formula	symmetry	case	measured	functional	volume [Å³ per atom]
Sc2PSe	P4/mmm	-	-	MACE-MPA-0 (machine-learned potential)	19
ZnAlBO4	No. 82	+1.6% (001) biaxial strain	-	r2SCAN+D4	10
CsK2As	No. 225	-	-	r2SCAN meta-GGA	35
scheelite-type BaMoO4	No. 88	-0.75% (001) biaxial strain	unstrained BaMoO4 (I41/a): volume = 16.67 Å³/atom (298 K, diffraction)	r2SCAN meta-GGA	17
SbRh3	No. 221	-	-	GGA-PBEsol	15
CoCuSn4	No. 123	-	-	r2SCAN meta-GGA	21
Ca3La2	No. 166	-	-	PET-OMat-S (machine-learned potential)	40
SrCdSSe	No. 160	-	-	TM	25